Simulation summary

Task: estimate the DFT-r2SCAN result for tetragonal In₃Rh in P4₂/mnm, #136.
Answer: a 7.036 Å, lattice parameter c 7.196 Å, theoretical density 8.341 g cm⁻³, mean distance to the closest neighbouring atom 2.662 Å and minimum distance from Rh to any other atom 2.658 Å
In the lab, it shows a = 6.983, c = 7.111 Å (single crystal, single-crystal XRD).

Task: estimate the DFT-r2SCAN result for tetragonal CuBaTe₂ in P4/nmm, #129 (-0.5% biaxial strain in the (001) plane).
Answer: a 4.885 Å, lattice parameter c 10.35 Å, theoretical density 6.136 g cm⁻³, mean distance to the closest neighbouring atom 2.832 Å, distance from copper to the closest atom in its first coordination shell 2.549 Å and maximum first-shell Cu–neighbour separation r_max 2.713 Å

Q: What does DFT-PBEsol give for cubic GaMnMo₄Se₈ in F4̄3m, #216?
A: The a is 10.43 Å, the theoretical density is 6.675 g cm⁻³, the mean distance to the closest neighbouring atom is 2.374 Å, the distance from molybdenum to the closest atom in its first coordination shell is 2.424 Å and the maximum first-shell Mo–neighbour separation r_max is 2.424 Å.

Q: What does r²SCAN+D3(BJ) give for TaSeS in R3m (R3m order with 40% unlike pairs)?
A: The a is 3.385 Å, the lattice parameter c is 75.02 Å, the theoretical density is 7.816 g cm⁻³ and the mean distance to the closest neighbouring atom is 2.508 Å.